Simulation summary

orthorhombic TiSi3O8 (No. 65) (-2.4% biaxial strain in the (100) plane) was studied in r2SCANh, where its calculated band gap equals 3.46 eV. RbSbF6 (R-3) (on the lattice of CsSbF6) was studied in MS2, where its calculated band gap equals 5.65 eV. Within DFT-PBE, orthorhombic ordered Rb0.5Li0.5TaO3 (No. 25) is found to have a calculated band gap of 2.37 eV. InGa2As2Sb (P3m1) (+2.4% uniaxial strain along [1-100]) was studied in PBE+D3(BJ), where its calculated band gap equals 0.00 eV. hexagonal Mg2Ni (at 10 GPa) was studied in DFT (r2SCAN), where its calculated band gap equals 0.00 eV. rhombohedral InGaCuO4 (No. 160) (+0.75% uniaxial strain along [11-20]) was studied in DFT-PBE, where its calculated band gap equals 0.00 eV. orthorhombic Pt10In2CS (No. 47) was studied in LDA (VWN), where its calculated band gap equals 0.00 eV. In experiments on CaCuO2 (P4/mmm), the band gap is 1.5 eV. Within DFT-PBE, orthorhombic CaCuO2 (No. 63) is found to have a calculated band gap of 0.00 eV. Within r2SCAN0, orthorhombic ordered Sn0.25Si0.25Ge0.5 (No. 25) (-2% biaxial strain in the (010) plane) (remark: doubtful: the step to a band edge, which was taken from another method's bands, may not hold here) is found to have a calculated band gap of 1.00 eV. Within r2SCANh, trigonal Ge5Si (No. 164) is found to have a calculated band gap of 0.71 eV. antifluorite Li2Te was studied in HSE06@PBE, where its calculated band gap equals 3.11 eV. Within DFT (r2SCAN), PtAl7 (Pmmm) is found to have a calculated band gap of 0.00 eV. Within DFT-PBE, Ti2CuAl (P4/mmm) (-0.5% biaxial strain in the (001) plane) is found to have a calculated band gap of 0.00 eV. tetragonal ordered K0.25Cs0.75Br0.25I0.25Cl0.5 (No. 123) was studied in DFT-PBEsol, where its calculated band gap equals 4.08 eV. hexagonal Y3NiAlS7 (No. 173) (spins ferromagnetic) was studied in DFT-PBEsol, where its calculated band gap equals 0.29 eV. Within PBE0@PBE, trigonal ordered AlIn0.5Ga0.5O3 (No. 164) (+1.5% uniaxial strain along [0001]) is found to have a calculated band gap of 5.27 eV. Within HSEsol, a two-dimensional crystal of CuI (-1.5% uniaxial strain in its plane, at right angles to a shortest lattice vector) is found to have a calculated band gap of 3.34 eV. monoclinic ordered Sn0.5Ge0.5Te (No. 10) (P4/mmm order) was studied in DFT-PBEsol, where its calculated band gap equals 0.00 eV. orthorhombic ordered In0.5Ga0.5P0.5As0.5 (No. 25) (+1% biaxial strain in the (100) plane) was studied in PW91, where its calculated band gap equals 0.00 eV. Within HSE03, trigonal HfSn3S3Se5 (No. 156) is found to have a calculated band gap of 0.97 eV. HfMoCN (P3m1) (-2% biaxial strain in the (0001) plane) was studied in DFT-PBE, where its calculated band gap equals 0.00 eV. Measurements on GaN (wurtzite, P63mc) find a band gap of 3.4 eV (at Γ). hexagonal GaN (No. 194) was studied in PBE0@PBE, where its calculated band gap equals 2.88 eV. cubic ordered Zn0.5Cd0.5Al2O4 (No. 216) was studied in DFT (LDA), where its calculated band gap equals 3.22 eV. Within PBE0@PBE, a two-dimensional crystal of ordered In0.5Ga0.5Se (+2.25% biaxial strain in its plane) is found to have a calculated band gap of 2.44 eV. Within HSEsol, orthorhombic ordered Sc0.75In0.25N (No. 65) (+1% uniaxial strain along [001]) is found to have a calculated band gap of 1.78 eV. As measured, unstrained PbFe0.5Nb0.5O3 (perovskite, Cm) has a band gap of 2.55 eV (powder, UV-Vis spectroscopy). tetragonal Pb2FeNbO6 (No. 123) (+1% biaxial strain in the (100) plane) was studied in WC, where its calculated band gap equals 0.00 eV. monoclinic TiSi2O6 (No. 5) was studied in DFT (r2SCAN), where its calculated band gap equals 4.77 eV. In the lab, unstrained AlP (zincblende, F-43m) shows a band gap of 2.42 eV (300 K, indirect). NiAs-type AlP (+1% biaxial strain in the (0001) plane) was studied in DFT (r2SCAN), where its calculated band gap equals 0.00 eV. Within DFT-PBEsol, ScGeGaTe4 (I-4m2) is found to have a calculated band gap of 0.00 eV. hexagonal ordered Si0.5Sn0.5 (No. 186) was studied in DFT-PBE, where its calculated band gap equals 0.20 eV. Within DFT-PBE, orthorhombic SnTiN2 (No. 46) is found to have a calculated band gap of 1.04 eV. Within PBE+D3(BJ), CdAl5 (P2/m) is found to have a calculated band gap of 0.00 eV.